Computed values

crystal & symmetry & case & measured & theory & mean atomic volume [Å^3/atom] \\
\hline
rock-salt ZrN & Fm-3m & +4.5% biaxial strain in the (110) plane & unstrained ZrN (Fm-3m): volume = 11.99 Å³/atom (diffraction) & vdW-DF & 13.3 \\
GeSi6C6Sn & R3m & - & - & PBE & 12.5 \\
HfTi$_{3}$CN & Amm2 & - & - & PBE & 13.6 \\
PtPd$_{5}$Si$_{3}$ & Amm2 & +2.25% axial strain in the [001] direction & - & PBE & 14.6 \\